{"formula": "zinc-blende cadmium telluride", "sg": "F4̄3m, #216", "case": "+1% [001] uniaxial strain", "xc": "SCAN", "energy relative to the unstrained cell [meV/atom]": 0.237, "uniaxial stress, positive in tension [GPa]": 0.260}
{"formula": "Ge₃Si₃N₈", "sg": "Cc, #9", "case": "biaxial ε∥ = +2.4%, (001) plane", "xc": "PBE", "remark": "doubtful", "hole mass (harmonic mean over directions) [m_e]": 1.294}
{"formula": "rock-salt zirconium nitride", "sg": "Fm3̄m, #225", "xc": "LDA+SOC", "density of states within about 0.2 eV of the Fermi level [states/eV per atom]": 0.327, "mean Fermi velocity [10⁵ m/s]": 10.28}
{"formula": "Cd₂Sb₂Te₅", "sg": "P3̄m1, #164", "xc": "LDA", "energy of formation [eV per atom]": -0.18}
{"formula": "TaPtSi", "sg": "F4̄3m, #216", "xc": "LDA (VWN)", "theoretical band gap [eV]": 0.00}
{"formula": "In₅AlSb₂As₄", "sg": "Pmm2, #25", "xc": "PBEsol", "volume [Å³ per atom]": 29.3}
{"formula": "Ag₂TaNbO₆", "sg": "R3̄, #148", "xc": "WC", "mean electron mass [electron masses]": 0.43}
{"formula": "TiO2-II", "sg": "Pbcn", "case": "+1.6% uniaxial strain along [001]", "xc": "Buckingham (force field)", "volume [Å³ per atom]": 10.1, "expt.": "unstrained TiO2 (P42/mnm): volume 10.39 Å³/atom (300 K, diffraction)"}
{"formula": "Al₃As₂Sb", "sg": "P3m1, #156", "case": "keeping the Ga₃As₂Sb lattice", "xc": "PBEsol", "bulk modulus [GPa]": 68}
{"formula": "disilicon dinitride oxide (Si₂N₂O)", "sg": "Cmc2₁, #36", "case": "+1% [001] uniaxial strain", "xc": "PBEsol", "theoretical band gap [eV]": 4.86}
{"formula": "Na₂In₂S₃", "sg": "C2/m, #12", "case": "biaxial ε∥ = +0.8%, (010) plane", "xc": "PBE0@PBE", "theoretical smallest direct gap [eV]": 2.770}
{"formula": "TaMo₅N₆", "sg": "C2/m, #12", "xc": "PET-MAD-S 1.6 (machine-learned potential)", "lowest optical phonon at the zone centre (negative if imaginary) [cm⁻¹]": 102.3}
{"formula": "MnCoS", "sg": "P4₂/mmc, #131", "xc": "PBEsol", "net moment [μB per atom]": 1.52}
{"formula": "Fe4Co3Ni", "sg": "Cmmm", "case": "-0.75% uniaxial strain along [010]", "xc": "PBE", "longest distance from Ni to its first shell of neighbours [Å]": 2.893, "mean transverse strain [%]": 0.319}
{"formula": "SrPbTi₂O₆", "sg": "I4mm, #107", "xc": "PBEsol", "hole mass (harmonic mean over directions) [m_e]": 0.950}
{"formula": "cubic LaCoO3", "sg": "Pm-3m", "case": "at 10 GPa", "xc": "HSEsol", "remark": "doubtful", "largest spin moment on one atom [μB]": 0.005}
{"formula": "WHfSi2", "sg": "Pmc21", "xc": "SevenNet-0 (machine-learned potential)", "remark": "without LO-TO splitting", "top optical phonon [cm⁻¹]": 405}
{"formula": "NbRe₃", "sg": "Cmmm, #65", "xc": "r2SCAN", "volume [Å³ per atom]": 15.5}
{"formula": "SiSn", "sg": "P6₃mc, #186", "case": "pressurized to 2 GPa", "xc": "r2SCAN", "enthalpy relative to the I-4m2 structure [meV/atom]": -239.7}
{"formula": "Cd₄SeTe₃", "sg": "Pmm2, #25", "case": "-4.5% equibiaxial strain in (100), other strain components zero", "xc": "HSE06@PBE", "theoretical smallest direct gap [eV]": 1.369}
{"formula": "CoNiSn₂", "sg": "Pmm2, #25", "case": "+1.2% [100] uniaxial strain", "xc": "LDA", "density of states within about 0.2 eV of the Fermi level [states/eV per atom]": 0.651, "mean Fermi velocity [10⁵ m/s]": 2.837, "spin polarisation near the Fermi level [%]": -44.60, "largest spin moment on one atom [μB]": 0.323}
{"formula": "CoCu2Al2", "sg": "Imm2", "xc": "r2SCAN", "theoretical band gap [eV]": 0.00}
{"formula": "LiPdSn₂", "sg": "Fm3̄m, #225", "xc": "MACE-MPA-0 (machine-learned potential)", "bulk modulus [GPa]": 67}
{"formula": "In₂GaP₂As", "sg": "P3̄m1, #164", "xc": "PET-MAD-S 1.6 (machine-learned potential)", "bulk modulus [GPa]": 76}
{"formula": "Zn₂SSe", "sg": "R3̄m, #166", "xc": "SevenNet-0 (machine-learned potential)", "shear modulus (Hill average) [GPa]": 29.38, "Young's modulus (Hill average) [GPa]": 78.78, "elastic constant C11 [GPa]": 131.5, "elastic constant C12 [GPa]": 63.71, "elastic constant C13 [GPa]": 53.08, "elastic constant C33 [GPa]": 138.9}
{"formula": "BeMg₃O₄", "sg": "P3m1, #156", "xc": "PBE", "mean electron mass [electron masses]": 0.38}
{"formula": "Pb2Zn2S3Te", "sg": "P3m1", "xc": "PBE", "volume [Å³ per atom]": 29.0}
{"formula": "PbGe₇", "sg": "Pmm2, #25", "xc": "PBE", "density [g/cm³]": 5.707, "mean distance to the nearest neighbour [Å]": 2.527, "lattice constant a [Å]": 4.171, "lattice constant b [Å]": 13.74, "lattice constant c [Å]": 7.267, "mean distance from the Pb site to its 4 nearest neighbours [Å]": 2.733}
{"formula": "Cd₅S₃Se₂", "sg": "R3m, #160", "case": "+2% equibiaxial strain in (0001), other strain components zero", "xc": "r2SCAN", "remark": "without LO-TO splitting", "top optical phonon [cm⁻¹]": 278}
{"formula": "Cd₂LiGe", "sg": "F4̄3m, #216", "case": "pressurized to 3 GPa", "xc": "PBE", "volume [Å³ per atom]": 18.9}
{"formula": "β-TaNO", "sg": "P2₁/c, #14", "case": "biaxial ε∥ = -3%, (001) plane", "xc": "PBE", "lattice constant a [Å]": 4.858, "lattice constant b [Å]": 4.914, "lattice constant c [Å]": 5.333, "density [g/cm³]": 11.12, "mean distance to the nearest neighbour [Å]": 1.994, "shortest distance from O to its first shell of neighbours [Å]": 1.975, "expt.": "TaNO (baddeleyite (monoclinic), P21/c): a = 4.967, b = 5.035, c = 5.183 Å (300 K, powder XRD, on the paper's own axes)"}
{"formula": "InBi", "sg": "F-43m", "xc": "PET-OMat-S (machine-learned potential)", "elastic Debye temperature [K]": 116.1, "expt.": "InBi (B10 tetragonal, P4/nmm): Debye temperature 140 K (calorimetric, low-temperature limit)"}